Hf2ZrGe2 (space group P4/mbm), (110) surface; DFT-r2SCAN; work function: 4.27 eV
B20-type manganese monogermanide, (110) surface; DFT-r2SCAN (remark: on (110), next to Mn); activation barrier Ea for H2O(ads) dissociation calculated with the r2SCAN functional: 0.91 eV; activation barrier Ea for dissociative adsorption of H2O(g) calculated with the r2SCAN functional: 0.52 eV; H2O dissociated-state energy with the fragments next to each other (r2SCAN meta-GGA): -0.38 eV; TS energy for H2O bond scission calculated with the r2SCAN meta-GGA: 0.52 eV
K2TeI2Cl4 (space group I4/m); r2SCAN+rVV10; mean atomic volume: 32.9 Å3/atom
Lu2Mo4O15 (space group P21/c), Ga_{i} defect; the study of a defect (r2SCAN, against HSE06's band edges); defect formation energy E_f (EF at midgap, most favorable chemical potentials): 1.36 eV; formation energy of the interstitial with the Fermi level at midgap, referenced to the pure element: -1.49 eV
La2Ti2O7 (space group P21), Cu on Ti's site; r2SCAN, against HSE06's band edges; donor transition level below the conduction band minimum: 3.12 eV; acceptor ionisation energy (EA − EV): 1.36 eV; trap depth of the deepest defect level, relative to the nearest band edge: 2.19 eV
MgTiN2 (space group R-3m); a search for surface states (r2SCAN+rVV10); calculated band gap narrowing due to unoccupied surface states: 0.00 eV; calculated energy by which filled surface states extend into the bandgap: 0.00 eV; calculated energy range of the band gap covered by surface states: 0.00 eV
Cd3Se2S (space group Cc); r2SCANh; calculated Eg^dir: 1.71 eV; mass density: 5.30 g/cm3; energy above the convex hull of competing phases: 4 meV/atom
Ba2Sn3S8 (space group Pc); derived from HSE06, and from the study of self-trapping (r2SCAN, with the carrier's self-interaction removed), with any spin-orbit correction; calculated band gap (including any spin-orbit correction) minus the self-trapped electron level depth: 1.08 eV
Hg7Cd8PtTe8S8 (space group P1); r2SCAN+rVV10; net magnetization: 0.00 μB/atom
orthorhombic LuFeO3 (space group Pnma); r2SCAN+U; net magnetization: 0.00 μB/atom [measured: saturation moment per atom = 0.0108 μB (orthoferrite, in a saturating field, weak ferromagnetic moment of canted antiferromagnet)]
A15 Mo3Ir, (221) surface; DFT-r2SCAN; surface energy σ: 3.06 J/m2
Y16Al15RuO48 (space group P-1); r2SCAN0; ΔHf: -3.63 eV/atom
ZrMoO5 (space group C2/c), (010) surface; DFT-r2SCAN; surface energy σ: 0.53 J/m2
ZrTi2 (space group P6/mmm), (10-12) surface; DFT-r2SCAN; work function: 3.65 eV
Zn2SnGeN4 (space group Pmn21), Mn_{Zn} defect; the study of a defect in HSE06 (with r2SCAN's lattice and size correction); donor level below the CBM (HSE06): 1.35 eV; depth of the deepest CTL from the closest band edge (HSE06 hybrid functional): 0.62 eV
PbGe4O9 (space group C2); DFT-r2SCAN; interband spacing to the next-higher band at the electron band edge: 1.55 eV; smallest energy separation to the next band among states near the valence band maximum: 0.12 eV; minimum eigenvalue of the hole effective-mass tensor: 2.14 m₀; effective hole mass mh* along the direction of largest mass: 16.24 m₀; magnitude of the exchange splitting of the valence band edge: 0.00 eV; splitting between the top two valence bands at the VBM: 0.34 eV
chalcopyrite copper gallium sulfide; DFT-HSE06; mean atomic volume: 18.9 Å3/atom [measured: volume = 18.75 Å³/atom (diffraction)]
Fe9Co7 (space group Pm-3m), (210) surface; DFT-r2SCAN; surface energy σ: 2.94 J/m2
Ni6InTe2 (space group I4mm); r2SCAN+rVV10; calculated band-gap energy: 0.00 eV
Mg2CdZnSe4 (space group I-42m); DD-RSH-CAM with spin-orbit coupling; calculated band-gap energy: 3.32 eV
La2ZnO4 (space group P42/ncm), (112) surface; DFT-r2SCAN; surface energy σ: 0.98 J/m2
Ti3WC4 (space group R-3m), (01-18) surface; DFT-PBEsol; work function: 4.06 eV
Ba2CaUO6 (space group P21/c); DFT-r2SCAN; mass density: 6.58 g/cm3; energy above the convex hull of competing phases: -52 meV/atom; cohesive energy per atom: 6.26 eV/atom
Ba2GeAs2 (space group P21/c); r2SCAN+rVV10; mass density: 5.29 g/cm3; energy above the convex hull of competing phases: -22 meV/atom; cohesive energy per atom: 4.03 eV/atom